How well do first-principles methods describe NaMnP (P4/nmm)?

Lattice constant c. In the lab it is 6.858 Å (powder, 15 K, neutron diffraction) and 6.884 Å (neutron powder diffraction). Calculations give 7.083 Å with PBE.

Lattice constant a. Experiment gives 4.086 Å (neutron powder diffraction). Calculations give 3.755 Å with PBE.

Density. In the lab it is 3.13 g/cm³ (Cu2Sb type, measured density). Calculations give 3.27 g/cm³ with r2SCAN+rVV10, 3.621 g/cm³ with PBE, 3.22 g/cm³ with r²SCAN and 3.08 g/cm³ with HSE06.